Simulation summary

## CaAlSi (Cmcm)
HISS results
theoretical band gap Eg: 0.0 eV
expt.: CaAlSi (P-6m2): band gap = 0 eV (a metal, no gap)

## tetragonal InTi₂NbB (No. 123), lattice fixed to that of HfTi₂InB
r2SCAN results
theoretical band gap Eg: 0.0 eV

## Tl2SnPbSe3 (Cm)
HSE06 results
theoretical band gap Eg: 0.6 eV

## orthorhombic ordered Sn₀.₅Ge₀.₅O₂ (No. 30)
PBEsol results
theoretical band gap Eg: 1.3 eV